First-principles data

- WO3 [Cmcm, orthorhombic], ε_[100] = -3%, uniaxial: revPBE volume 14.3 Å³ per atom; vs observed: unstrained WO3 (P21/c): volume = 13.22 Å³/atom (diffraction)
- GeCl2, 2D sheet: revPBE ionization energy 7.03 eV